First-principles data

* Ga6Te5Se [Cm]: r2SCAN+D3(BJ) formation energy per atom -0.46 eV atom⁻¹
* Ti2CSb [R-3m]: SCAN+rVV10 (remark: doubtful: it includes the strain energy of another functional's geometry) formation energy per atom -0.76 eV atom⁻¹
* CaLaAlS4 [P21/m]: PBEsol formation energy per atom -1.78 eV atom⁻¹
* yttrium zirconium nitride (YZrN2) [R-3m]: mBEEF (remark: doubtful: it includes the strain energy of another functional's geometry) formation energy per atom -1.91 eV atom⁻¹
* GaSn2Bi [I-42d]: r2SCAN (remark: doubtful: it includes the strain energy of another functional's geometry) formation energy per atom 0.04 eV atom⁻¹
* MoWCoNi2Si4 [Cm]: r2SCAN formation energy per atom -0.07 eV atom⁻¹
* Sc-Zr-Bi compound ScZrBi [P4/nmm]: r2SCAN+SOC formation energy per atom -0.57 eV atom⁻¹
* Ta-Nb compound Ta6Nb [R-3]: HSE06 (remark: doubtful: it includes the strain energy of another functional's geometry) formation energy per atom 0.00 eV atom⁻¹
* Ni3Ti-type ZrPd3: PBEsol formation energy per atom -0.86 eV atom⁻¹; vs experiment: formation enthalpy = -337.6 kJ/mol (powder, direct synthesis calorimetry)
* Ca-Mg-Ga compound CaMgGa3 [I-4m2]: r2SCAN-L (remark: doubtful: it includes the strain energy of another functional's geometry) formation energy per atom -0.41 eV atom⁻¹
* Sr-Ca-Zn-Ga compound SrCa2Zn5Ga4 [C2]: WC (remark: doubtful: it includes the strain energy of another functional's geometry) formation energy per atom -0.34 eV atom⁻¹
* stannite Cu2ZnGeSe4 [I-42m]: PBEsol formation energy per atom -0.34 eV atom⁻¹
* Zr-Ta-Co-Ni compound ZrTaCo2Ni2 [Imm2]: PBEsol formation energy per atom -0.30 eV atom⁻¹
* D019 WCo3: r2SCAN formation energy per atom 0.08 eV atom⁻¹
* Ba4Cd2AsP3 [Cm]: PET-OMat-S (machine-learned potential) formation energy per atom -0.84 eV atom⁻¹
* palladium platinum nickel telluride (PdPtNiTe6) [P312]: SevenNet-0 (machine-learned potential) formation energy per atom -0.36 eV atom⁻¹
* Ga2Al2B3As7 [I-4m2]: PBEsol formation energy per atom -0.04 eV atom⁻¹
* Ta-Ru-Rh-Ga compound TaRuRhGa [I-4m2]: PET-OMAD-S (machine-learned potential) formation energy per atom -0.56 eV atom⁻¹
* Ti-Tc-Co-Sn compound TiTcCoSn [F-43m]: PBEsol formation energy per atom -0.33 eV atom⁻¹
* Y-Cu-Al compound YCu4Al2 [I4/mmm]: PET-OMat-S (machine-learned potential) formation energy per atom -0.35 eV atom⁻¹
* tantalum niobium nitride (Ta2Nb5N7) [P-6m2]: PBEsol formation energy per atom -1.33 eV atom⁻¹
* MgIn3Ga2O8 [Imm2]: LDA (remark: doubtful: it includes the strain energy of another functional's geometry) formation energy per atom -2.05 eV atom⁻¹
* strontium oxide (SrO3) [Aea2]: MS1 formation energy per atom -1.57 eV atom⁻¹
* rubidium sodium bismuth arsenide (Rb8Na4Bi3As) [Imm2]: r2SCAN formation energy per atom -0.49 eV atom⁻¹
* Pd3Ag2Sn [Cmmm]: optB86b-vdW (remark: doubtful: it includes the strain energy of another functional's geometry) formation energy per atom -0.29 eV atom⁻¹
* cadmium magnesium zinc oxide (Cd4MgZn3O8) [P1]: MACE-MPA-0 (machine-learned potential) formation energy per atom -1.49 eV atom⁻¹
* In4Ga2Te3Se3 [Cm]: SOGGA (remark: doubtful: it includes the strain energy of another functional's geometry) formation energy per atom -0.33 eV atom⁻¹
* Hf2Ta3NbW2Si4 [Pm]: PET-OMAD-S (machine-learned potential) formation energy per atom -0.54 eV atom⁻¹
* CoPt4Ni2Cu [P4mm]: r2SCAN (remark: doubtful: it includes the strain energy of another functional's geometry) formation energy per atom -0.15 eV atom⁻¹
* Ti-Zn compound Ti8Zn [I4/mmm]: PET-OMat-S (machine-learned potential) formation energy per atom -0.03 eV atom⁻¹
* W2O3Br4 [C2/m]: TM (remark: doubtful: it includes the strain energy of another functional's geometry) formation energy per atom -1.31 eV atom⁻¹
* HfVGe [P4/nmm]: r2SCAN+SOC formation energy per atom -0.70 eV atom⁻¹